| Formula | Space group | System | Theory | Remark | Result | experimental value |
|---|---|---|---|---|---|---|
| cubic cuprous oxide | Pn-3m | - | PBEsol+D3 | - | directionally averaged hole effective mass (harmonic mean) 0.811 mₑ | hole mass = 0.7 m_e |
| V3Ni2 | C2/c | - | MACE-MPA-0 (machine-learned potential) | - | ΔHf -0.04 eV/atom | - |
| Au2NiSn | R3m | - | HSE06 | - | D(E) averaged from about 0.2 eV below to about 0.2 eV above EF 0.379 states/eV per atom; average Fermi velocity 8.666 10⁵ m/s | - |
| Pb4H6Cl10Si4 | P-1 | at 4.5 GPa | r2SCAN+D3(BJ) | - | density 4.600 g/cm³; mean nearest-neighbour distance 1.930 Å; distance from chlorine to the closest atom in its first coordination shell 2.032 Å; distance from chlorine to the furthest atom in its first coordination sphere 2.109 Å; volumetric strain -23.68 % | - |
| VNi6Si | P4/mmm | -0.8% uniaxial strain along [100] | r²SCAN | - | cell length c 6.978 Å; density 8.417 g/cm³; mean nearest-neighbour distance 2.458 Å; distance from silicon to the closest atom in its first coordination shell 2.453 Å; distance from silicon to the furthest atom in its first coordination sphere 2.469 Å; strain averaged over the two transverse directions 0.299 % | - |
| AlGa4NP4 | P1 | -1.6% biaxial strain in the (001) plane | PET-OMAD-S (machine-learned potential) | - | V/N 17.6 Å^3/atom | - |
| NbOBrI2 | C2/m | at 1 GPa | rev-vdW-DF2 | - | V/N 27.8 Å^3/atom | - |
| tetragonal UPdAs2 | P4/nmm | - | HSE06 | - | D(E) averaged from about 0.2 eV below to about 0.2 eV above EF 0.365 states/eV per atom; spin polarization around the Fermi energy 43.48 %; maximum site-projected spin moment 1.827 Bohr magnetons | ordered moment = 1.69 μB (for U, at 8.7 K, by neutron diffraction) |
| rhombohedral CoPtFe5 | R3m | - | MACE-MPA-0 (machine-learned potential) | - | GH 29.25 GPa; Young's modulus (Voigt–Reuss–Hill average) 82.56 GPa; single-crystal elastic constant C11 274.2 GPa; single-crystal elastic constant C12 129.1 GPa; single-crystal elastic constant C13 89.04 GPa; single-crystal elastic constant C33 242.0 GPa | - |
| hexagonal CrPt3 | P63/mmc | - | r²SCAN | doubtful | V/N 15.0 Å^3/atom | CrPt3 (Pm-3m): volume = 14.52 Å³/atom (diffraction) |
| hexagonal ScRhGe | P-62m | -1.6% uniaxial strain along [11-20] | PBEsol | - | V/N 16.0 Å^3/atom | - |
| cubic TmMg3 | Pm-3m | on the lattice of TmIn3 | PBEsol | - | D(E) averaged from about 0.2 eV below to about 0.2 eV above EF 3.175 states/eV per atom; average Fermi velocity 1.273 10⁵ m/s; spin polarization around the Fermi energy -75.98 %; maximum site-projected spin moment 1.284 Bohr magnetons | - |
| rhombohedral In2AsPO6 | R3m | - | MACE-MPA-0+D3(BJ) (machine-learned potential) | without LO-TO splitting | maximum zone-center phonon frequency (no LO-TO splitting) 789 cm⁻¹ | - |
| tetragonal RuPt2Ni2Si5 | P4mm | - | PET-OMat-S (machine-learned potential) | - | min. optical phonon freq. at Γ (imag. as negative) 21.77 cm⁻¹ | - |
| C2I4O2Pt2 | C2/c | +1.6% biaxial strain in the (010) plane | r2SCAN+SOC | - | computed minimum vertical band gap 1.785 eV | - |
| hexagonal YPt2Zn3 | P6/mmm | - | r²SCAN | - | V/N 17.1 Å^3/atom | - |